| Crystal | Symmetry | Case | Theory | Remark | Result | expt. |
|---|---|---|---|---|---|---|
| AlGa₆PSb₆ | Imm2, #44 | under biaxial strain of -3% in the (001) plane | B3LYP+SOC | - | theoretical min. direct gap 1.079 eV | - |
| NbNi | Pmma, #51 | uniaxial ε_[001] = +2.4%, ε_⊥ = 0 | GGA-PBEsol | - | DOS within ~0.2 eV of E_F 1.081 states/eV per atom; ⟨v_F⟩ 2.974 10⁵ m/s; strain energy 6.522 meV atom⁻¹; longitudinal stress in uniaxial tension (+) or compression (−) 6.754 GPa | - |
| Cr₂HfN₅Ti₂ | R3m, #160 | under biaxial strain of -3.6% in the (101̄0) plane | TASK | - | magnetic moment 0.5 μB/atom | - |
| CaPdCuGa2 | I-4m2 | at 5 GPa | r²SCAN | - | ρ 6.705 g/cm^3; mean nearest-neighbour distance 2.587 angstrom | - |
| TlScO2 | Ima2 | - | r²SCAN | - | reciprocal of the direction-averaged inverse hole effective mass 1.329 m_e | - |
| BrCl₅Cs₂Ge | I4mm, #107 | uniaxial [001] strain of +3% | GGA-PBEsol | - | volume per atom 30 Å³ per atom | - |
| Fe₅NiPdPt | Amm2, #38 | under biaxial strain of +1% in the (001) plane | PBEsol+DMFT | - | largest long-lived d-shell local moment in the paramagnetic state 2.272 Bohr magnetons; max. d-shell μ_inst 2.626 Bohr magnetons | - |
| C₁₀H₈I₂N₂Pt | C2/c, #15 | - | r²SCAN | doubtful | reciprocal of the direction-averaged inverse hole effective mass 3.073 m_e | - |
| C₁₈H₁₅IF₃NO | P1, #1 | - | r2SCAN+D3(BJ) | doubtful | effective mass of electrons 2.32 m_e | - |
| Ga₂S₂Te | I4₁md, #109 | uniaxial [100] strain of +0.5% | DSH | - | theoretical E_gap 3.5 eV | - |
| GeH₆Sr | Fm3̄m, #225 | - | r²SCAN | - | elastic stiffness constant C44 5.66 GPa; Poisson's ratio (Voigt–Reuss–Hill average) 0.306; polycrystalline P-wave velocity 4.578 km/s; S-wave velocity of the polycrystalline material 2.419 km/s; Debye temperature from elastic constants 317.6 K | - |
| C₄SiTaTi₂ | P3m1, #156 | - | RPA@r2SCAN | - | formation energy from the elements -0.1 eV atom⁻¹ | - |
| AgAsP₂Si₂ | Cc, #9 | - | r²SCAN | - | effective mass of electrons 0.28 m_e | - |
| rock-salt zirconium mononitride | - | under +1.5% shear between [001] and [110] | MN15-L | - | theoretical E_gap 0.0 eV | unstrained ZrN (Fm-3m): band gap = 0 eV (a metal, no gap) |
| Bi₂CN₂O₂ | P3̄m1, #164 | - | DD-PBE0 | - | theoretical E_gap 3.0 eV | - |
| Au₂GaInTe₄ | I4̄2m, #121 | - | AM05 | - | theoretical E_gap 0.0 eV | - |
| Y2Al3Si2 | C2/m | -2.4% biaxial strain in the (100) plane | r2SCAN+SOC | - | DOS within ~0.2 eV of E_F 0.279 states/eV per atom | - |
| wolframite indium niobate | - | - | MACE-MPA-0 (machine-learned potential) | - | volume per atom 13 Å³ per atom | volume = 11.96 Å³/atom (diffraction) |
| LuI3O9 | P21/c | - | revPBE0 | - | theoretical E_gap 5.4 eV | - |
| CN | P6̄m2, #187 | - | MS-PBEl | - | volume per atom 6 Å³ per atom | - |
| Al₆CuPt₃Rh₂ | Cmmm, #65 | - | AM05 | doubtful: it includes the strain energy of another functional's geometry | formation energy from the elements -0.9 eV atom⁻¹ | - |
| Hf2NbGe2 | P4/mbm | - | GGA-PBEsol | - | lowest zone-centre optic mode frequency (negative when imaginary) 82.18 cm⁻¹ | - |
| Sn₃Te₄ | R3̄m, #166 | - | r2SCAN+rVV10 | - | DOS within ~0.2 eV of E_F 0.200 states/eV per atom | - |
| zircon gadolinium vanadate | - | - | DD-RSH-CAM | - | theoretical E_gap 5.8 eV | - |